We ran r²SCAN+U on BaNiP2O8 in No. 147 and found that its atomic volume is 12.3 Å^3/atom.

We ran r²SCAN on Rh7Y4As6 in No. 229 and found that its atomic volume is 17.2 Å^3/atom.

We ran r²SCAN on La4PdGa12 in Im-3m and found that its atomic volume is 20.7 Å^3/atom.

When L12 InZr3 is calculated with r²SCAN, the atomic volume is 22.3 Å^3/atom. As measured, InZr3 (Pm-3m) has a volume of 22.18 Å³/atom (diffraction).

When La2MgIr4Sn3 in P-4m2 is calculated with r²SCAN, the atomic volume is 21.6 Å^3/atom.

We ran r²SCAN on InIrFeZr in No. 216 and found that its atomic volume is 16.9 Å^3/atom.

We ran r²SCAN+U on Mg14ZnCoO16 in P4/mmm and found that its atomic volume is 9.3 Å^3/atom.

When TiCrMg2N4 in No. 10 is calculated with r²SCAN, the atomic volume is 9.5 Å^3/atom.

We ran r²SCAN on BaAu8Bi3 in P3m1 and found that its atomic volume is 22.7 Å^3/atom.

We ran r²SCAN on Ba2CaCu3F14 in C2/c and found that its atomic volume is 13.2 Å^3/atom.

When C2H6N8O4 in No. 2 is calculated with r²SCAN+rVV10, the atomic volume is 9.8 Å^3/atom. In the lab, it shows a volume of 10.32 Å³/atom (150 K, diffraction).

When Mn3SiS2F6 in No. 5 is calculated with r²SCAN+U, the atomic volume is 14.2 Å^3/atom.